Simulation summary

LiVS2 in R3m
functional: HSE06
calculated energy band gap: 1.57 eV

Bi6IrO12 in R-3
functional: HSE06
calculated energy band gap: 1.48 eV

ZrSnSe₃ in R3̄
functional: r2SCAN+rVV10
calculated energy band gap: 0.36 eV
experiment: ZrSnSe3 (orthorhombic needle-like phase, Pnma): band gap 1.0 eV (single crystal, 300 K, spectroscopic ellipsometry)

FeSn₂GeS₄ in P1
functional: HSE06
calculated energy band gap: 2.15 eV

ReRuOs in Ama2
functional: r²SCAN
calculated energy band gap: 0.00 eV

TaSbO₅ in Cc
functional: r²SCAN
calculated energy band gap: 3.02 eV

WAs2 in C2/m, no spin
functional: HSE06
calculated energy band gap: 0.00 eV

Tl₂CuCdScTe₄ in Cm
functional: HSE06
calculated energy band gap: 1.08 eV

K2TaSbO6 in P23
functional: DD-RSH-CAM with spin-orbit coupling
calculated energy band gap: 6.80 eV

PtVB5P6O26 in Pnc2
functional: HSE06
calculated energy band gap: 1.89 eV

PtZr₂Se₆ in P3̄1m
functional: HSE06
calculated energy band gap: 1.23 eV

Hf₂Te₃ in R3m
functional: r2SCAN+rVV10
calculated energy band gap: 0.00 eV

LiYMgWN₄ in I4̄
functional: r²SCAN
calculated energy band gap: 2.76 eV

Rb₅PdO₂Te in P4/mmm
functional: HSE06
calculated energy band gap: 1.74 eV

MgV₂F₆ in C2/m
functional: HSE06
calculated energy band gap: 3.91 eV

ordered HgGa₂Ge₀.₅Si₀.₅P₄ in P4̄2m
functional: HSE06
calculated energy band gap: 2.00 eV